Calculated properties

With derived from HSE06, and from the study of self-trapping (r2SCAN, with the carrier's self-interaction removed), with any spin-orbit correction, we obtain for Cs(H2S)(SeH) in Pnma a calculated Eg (incl. any SOC shift) − STH level depth of 1.76 eV.
With r²SCAN, we obtain for the (01-11) face of ThAl2Ge2 (thorium aluminum germanide) in P-3m1 a γ_surf of 0.71 J m⁻².
Calculations on Zr(CO3)(OH)2 in P2_1 with r2SCAN+rVV10 yield a heat of formation of -2.05 eV per atom.
With derived from HSE06, and from the study of a defect (r2SCAN, against HSE06's band edges, with one trapped carrier's self-interaction removed), we obtain for B_{Si} in 24R-SiC a ΔE between dopant acceptor level EA and nearest band edge of 0.40 eV.
With r²SCAN, we obtain for PbO2 (lead oxide) in I4/m a weighted surface energy of the Wulff shape of 0.53 J m⁻², a fraction of the Wulff shape covered by the predominant {hkl} family of 58 %, a flatness of the equilibrium crystal habit of 1, an elongation of the Wulff polyhedron of 1.38, a Wadell sphericity of the Wulff polyhedron of 0.88 and a formation energy ΔEf for a 5 nm crystallite of -0.808 eV per atom.
Calculations on FeCoP (iron cobalt phosphide) in F-43m with r²SCAN yield a magnetic moment per atom of 1.33 μ_B/atom.
With r²SCAN, we obtain for the Th-Cu-Ag compound Th2Cu3Ag in P6/mmm a shear elastic modulus of 32 GPa and an E of 86 GPa.
Calculations on BaSr2BiI3 in P3121 with an optimally tuned hybrid (PBE-based, with a spin-orbit correction) yield a min. direct gap minus Eg (optimally tuned hybrid DFT) of 0.00 eV.
With r²SCAN, we obtain for Hg2Cd5Zn2Te3Se6 in P1 (temperature: 300, carriers: electrons, doping: 19) a ratio of the maximum n-type power factor along the best axis to the worst-axis power factor at the same carrier concentration (AMSET, 300 K) of 1.0, a peak n-type ZT at room temperature with an assumed lattice thermal conductivity of 0.13, a deformation potential constant E1 for electrons of 4.9 eV and an electronic contribution to the dielectric constant as entered in AMSET of 7.9.
With r²SCAN, we obtain for minium (Pb3O4) (face: (0 0 1)) a weighted surface energy of the Wulff shape of 0.37 J m⁻², a fraction of the Wulff shape covered by the predominant {hkl} family of 54 %, a flatness of the equilibrium crystal habit of 1, an elongation of the Wulff polyhedron of 2.49, a Wadell sphericity of the Wulff polyhedron of 0.84 and a formation energy ΔEf for a 5 nm crystallite of -1.103 eV per atom.
Calculations on Cs2NaYH6 (cesium sodium yttrium hydride) in Fm-3m with an estimate of Ce³⁺'s light (PBEsol ΔSCF and a learned potential's force constants, scaled to measurement) yield an estimated photon energy of 5d → 4f emission from trivalent cerium of 2.22 eV.
Calculations on ScO(IO3) in Pnma with r2SCAN+D4 yield a magnetic moment per atom of 0.00 μ_B/atom.